First-principles data

With GGA-PBEsol, we obtain for NpAlGa (space group P6/mmm) (+1.2% biaxial strain in the (0001) plane) a volume per atom of 18.2 Å³ per atom.
With HSE, we obtain for Sr2Zn7Al (space group P-4m2) a volume per atom of 21.0 Å³ per atom.
With PBEsol+D3, we obtain for chalcopyrite ZnSnP2 (space group I-42d) (+3% biaxial strain in the (110) plane) a volume per atom of 23.0 Å³ per atom.
Calculations on cubic intermetallic CrRu3 (space group No. 221) (+2.4% uniaxial deformation along [001]) with BEEF-vdW yield a volume per atom of 13.6 Å³ per atom.
Calculations on monoclinic palladium tin bismuth antimonide (PdSnBiSb) (space group No. 6) with GGA-PBEsol yield a volume per atom of 30.7 Å³ per atom.
With rev-vdW-DF2, we obtain for TiPtS4 (space group P-3m1) a volume per atom of 18.9 Å³ per atom.
Calculations on tetragonal calcium scandium antimonide (CaScSb2) (space group No. 139) with LDA yield a volume per atom of 26.3 Å³ per atom.
With LAK, we obtain for Ba2SrAlO (space group P4/mmm) a volume per atom of 32.0 Å³ per atom.
Calculations on monoclinic C2CuN2Se2 (space group No. 12) (under an applied pressure of 1 GPa) with r2SCAN+D3(BJ) yield a volume per atom of 16.9 Å³ per atom.
Calculations on SnGeSSe (space group P2/m) with AM05 yield a volume per atom of 23.4 Å³ per atom.
With r²SCAN, we obtain for cubic indium thallium hydride (InTlH6) (space group No. 225) a volume per atom of 14.5 Å³ per atom.
Calculations on monoclinic C13H6Cl2N3O2 (space group No. 14) (biaxial ε∥ = -4.5%, (001) plane) with r2SCAN+D3(BJ) yield a volume per atom of 11.1 Å³ per atom. When unstrained C13H6Cl2N3O2 (P21/c) is measured, the volume is 12.42 Å³/atom (293 K, diffraction).